NH4Sn(SO4)F in P21/c | r2SCAN+rVV10 | band gap pressure coefficient: -71.5 meV/GPa | calculated dE_g/d ln V: 1.71 eV | calculated dE_g^dir/d ln V: 1.36 eV | bulk modulus under hydrostatic loading: 24.0 GPa
zirconium disulphide in P63mc | r2SCAN+rVV10 | band gap pressure coefficient: -144 meV/GPa | calculated dE_g/d ln V: 4.04 eV | calculated dE_g^dir/d ln V: 3.85 eV | bulk modulus under hydrostatic loading: 28.2 GPa; vs measured: ZrS2 (P-3m1): bulk modulus = 32.7 GPa (powder, synchrotron XRD without pressure medium)